DFT results

Mn₂RhSe₄ (manganese rhodium selenide) (C2/m, #12), spins parallel by hybrid DFT (HSE06) -> total magnetic moment per atom 1.2 μB per atom
wolframite-type nickel molybdate, -2% biaxial strain in the (001) plane by hybrid DFT (HSE06) -> computed band gap E_g 2.9 eV [expt.: unstrained NiMoO4 (P2/c): band gap = 1.7 eV (polycrystal, 295 K, optical reflectance edge)]
BaAgTeF (P4/nmm, #129), on the lattice of EuAgTeF by hybrid DFT (HSE06) -> computed band gap E_g 2.4 eV
ordered Fe₃Al₀.₇₅Ga₀.₂₅ (Imm2, #44), spins ferromagnetic by DFT (r2SCAN) -> average DOS within approximately ±0.4 eV of the Fermi level 0.552 states/eV per atom, DOS spin polarization near E_F -42.76 %, maximum site-projected spin moment 2.473 μ_B